DFT results

## trigonal BaIrPtS6 [P312]
DFT-r2SCAN results
volume: 25.3 Å³/atom

## hexagonal In2SnC [P6_3/mmc]
DFT-PBEsol results
volume: 19.5 Å³/atom

## A15 V3Pt [Pm-3n], at 3 GPa
DFT-PBEsol results
volume: 13.3 Å³/atom
experimental value: V3Pt (Pm-3n) at ambient pressure: volume = 13.95 Å³/atom (diffraction)

## Cu2ZnSiS4 [Pc], -1.5% biaxial strain in the (001) plane
MACE-MPA-0 (machine-learned potential) results
volume: 18.2 Å³/atom
experimental value: unstrained Cu2ZnSiS4 (Pmn21): volume = 18.26 Å³/atom (296 K, diffraction)

## trigonal CaCd2AsSb [P3m1]
DFT-PBEsol results
volume: 25.7 Å³/atom

## hexagonal SnSiMn6Ge4 [P6/mmm]
DFT-PBEsol results
volume: 14.9 Å³/atom

## monoclinic MnGeSe4 [C2/m], AFM stacking of FM (001) layers
rVV10 results
volume: 22.1 Å³/atom

## trigonal Ga2B2N3Sb [P3m1]
rev-vdW-DF2 results
volume: 13.6 Å³/atom